Computed values

Calculations on ordered AlP$_{0.5}$As$_{0.5}$ in P3m1 (+3% axial strain along [0001] at fixed cross-section) with PBE yield a m$_{e}$* of 0.34 m₀.

Calculations on C$_{4}$Si$_{2}$Ta$_{3}$Ti$_{3}$ in P3m1 with PBE yield an a-axis lattice constant of 3.128 Å, a lattice parameter c of 17.78 Å, a crystal density of 8.714 g/cm^3, a mean NN distance of 2.243 Å, a shortest Ta–neighbor distance in the first coordination shell of 2.172 Å and a maximum distance from Ta to its first-shell neighbors of 2.236 Å.

Calculations on AsNbPTa in Imm2 with PW91 yield a density of states N(E) averaged over approximately E$_{F}$ ± 0.2 eV of 0.153 states/eV per atom and a mean Fermi velocity ⟨v$_{F}$⟩ of 3.294 10⁵ m/s.

With MACE-MPA-0 (machine-learned potential), we obtain for ordered Zr$_{0.5}$Ti$_{0.5}$Se$_{2}$ in P$\bar{4}$m2 a volume per atom of 22.7 Å³ per atom. As measured, Zr0.5Ti0.5Se2 (P2/m) has a volume of 23.13 Å³/atom (diffraction).

Calculations on As$_{2}$BaMn$_{2}$ in I4/mmm (alternating spin-up and spin-down (110) planes) with PBE yield a net spin moment of 0.00 Bohr magnetons per atom.

Calculations on a sheet of TiSTe (+1% uniaxial strain along a shortest lattice vector) with r²SCAN yield a mean NN distance of 2.533 Å, an out-of-plane distance between the outermost atoms of 3.052 Å, a shortest S–neighbor distance in the first coordination shell of 2.402 Å, a maximum distance from S to its first-shell neighbors of 2.409 Å and a resulting in-plane strain in the transverse direction of -0.251 %.

With PET-OMAD-S (machine-learned potential), we obtain for Mo2Pd3 in Cmcm an elastic Debye temperature θ$_{D}$ of 384.5 K.

Calculations on Ag$_{3}$Zn in Cmmm with PET-MAD-S 1.6 (machine-learned potential) yield a formation enthalpy of -0.01 eV atom⁻¹.

Calculations on BaSrTi2O6 in I4mm with PBEsol (remark: doubtful: the cell's symmetry or starting geometry may have kept it from a lower structure) yield a m$_{e}$* of 0.61 m₀.

With PET-OMat-S (machine-learned potential), we obtain for GeS$_{4}$SbSc in Cmme a formation enthalpy of -0.71 eV atom⁻¹.

Calculations on BiCd$_{4}$O$_{4}$Y in P4/mmm with PBE (remark: doubtful) yield a Poisson's ratio (Hill) of 0.363, a polycrystalline transverse sound velocity of 1.715 km s⁻¹ and an elastic Debye temperature θ$_{D}$ of 215.5 K.

Calculations on NbS$_{6}$Se$_{2}$W$_{3}$ in P3m1 with GFN1-xTB (tight binding) yield a theoretical band-gap energy of 0.00 eV.

Calculations on a sheet of MgO with LDA yield an electron affinity χ of 1.67 eV.

With SCAN, we obtain for ordered PbGe$_{0.5}$Si$_{2.5}$ in Cmm2 a theoretical band-gap energy of 0.00 eV.

With PBE, we obtain for ScAlTa2O8 in Imm2 a formation enthalpy of -3.02 eV atom⁻¹.

Calculations on ordered W$_{0.5}$Mo$_{0.5}$O$_{3}$ in Pmm2 with HSE06@PBE yield a theoretical band-gap energy of 1.82 eV.

Calculations on In$_{3}$N$_{6}$Sc$_{2}$Y in Imm2 with LDA (remark: doubtful: it includes the strain energy of another functional's geometry) yield a relative energy vs. the P4mm ordering with 40% heteroatomic pairs of -0.636 meV atom⁻¹.

With SCAN, we obtain for Nb$_{3}$O$_{8}$W in P2/m a theoretical band-gap energy of 0.00 eV.

Calculations on RbTl2Bi in Fm-3m (-0.8% biaxial strain in the (001) plane) with LDA yield a density of states N(E) averaged over approximately E$_{F}$ ± 0.2 eV of 0.221 states/eV per atom, a mean Fermi velocity ⟨v$_{F}$⟩ of 7.123 10⁵ m/s, a strain energy of 0.276 meV atom⁻¹ and a mean in-plane normal stress in the tension-positive convention of -0.192 GPa.

Calculations on Lu$_{2}$O$_{9}$Sc$_{3}$Y in P3m1 ((0001) biaxial strain, ε = +3%) with PBEsol yield a theoretical lowest direct bandgap of 3.656 eV.

With r2SCAN+D3(BJ), we obtain for Hf$_{3}$S$_{3}$Se$_{7}$Zr$_{2}$ in P3m1 ((0001) biaxial strain, ε = +0.75%) an a-axis lattice constant of 3.756 Å, a lattice parameter c of 30.38 Å, a crystal density of 6.117 g/cm^3, a mean NN distance of 2.640 Å, a shortest Hf–neighbor distance in the first coordination shell of 2.556 Å and a maximum distance from Hf to its first-shell neighbors of 2.682 Å.

With PBE, we obtain for rhombohedral AlLaO$_{3}$ in R$\bar{3}$c (at a pressure of 2 GPa) a theoretical lowest direct bandgap of 4.052 eV. Measurements on AlLaO3 (R-3c) at ambient pressure find a band gap of 5.6 eV (single crystal, optical measurement).

Calculations on H$_{6}$LiNaSi in F$\bar{4}$3m with HSE06@PBE yield a theoretical lowest direct bandgap of 2.912 eV.

Calculations on monoclinic F$_{6}$Na$_{3}$Sc ((001) biaxial strain, ε = -2%) with PBEsol yield a volume per atom of 12.8 Å³ per atom. When unstrained F6Na3Sc (P21/c) is measured, the volume is 13.20 Å³/atom (diffraction).